Simulation summary

[HSE06 hybrid DFT] Al5AgMoNb [Pmm2]: atomic volume = 15.6 Å³/atom
[PET-OMAD-S (machine-learned potential)] B11 AgTi [P4/nmm], uniaxial [110] strain of -1.6%: atomic volume = 16.5 Å³/atom [observed: unstrained AgTi (P4/mmm): volume 17.17 Å³/atom (diffraction)]
[PET-MAD-S 1.6 (machine-learned potential)] Sn3GeSe4 [R3m]: atomic volume = 28.4 Å³/atom
[WC] Al3InN3As [Cm]: atomic volume = 16.6 Å³/atom
[mBEEF] rock-salt magnesium telluride, uniaxial [001] strain of -0.5%: atomic volume = 25.9 Å³/atom [observed: unstrained MgTe (P63mc): volume 32.42 Å³/atom (diffraction)]
[optB88-vdW] RbCs3Se2 [P-4m2]: atomic volume = 47.6 Å³/atom
[GGA-PBEsol] Zn7Sc6 [R-3m]: atomic volume = 17.6 Å³/atom
[PET-OMat-S (machine-learned potential)] Cu3Co3C2 [R32]: atomic volume = 10.2 Å³/atom
[DFT-LDA] Ru7Co [Fm-3m], +1.6% biaxial strain in the (001) plane: atomic volume = 13.0 Å³/atom
[HSE06 hybrid DFT] ZnHg2Cd3Te6 [P3m1]: atomic volume = 34.3 Å³/atom
[GGA-PBEsol] Al3In2NSb4 [R3m]: atomic volume = 27.2 Å³/atom
[GGA-PBEsol] Sc4GaN5 [I4/m]: atomic volume = 10.9 Å³/atom
[DFT-LDA] CoLa2MgC [P4/mmm], pressure: 8 GPa: atomic volume = 18.9 Å³/atom
[r²SCAN+D3(BJ)-ATM] Sn2SSe3 [Cm], Cm atomic arrangement with 50% mixed pairs: atomic volume = 32.4 Å³/atom
[WC] Heusler SnCo2Zr [Fm-3m]: atomic volume = 15.0 Å³/atom [observed: volume 15.13 Å³/atom (diffraction)]
[PET-OMAD-S (machine-learned potential)] WV3CN2 [Imm2], -1.2% (010) biaxial strain: atomic volume = 9.6 Å³/atom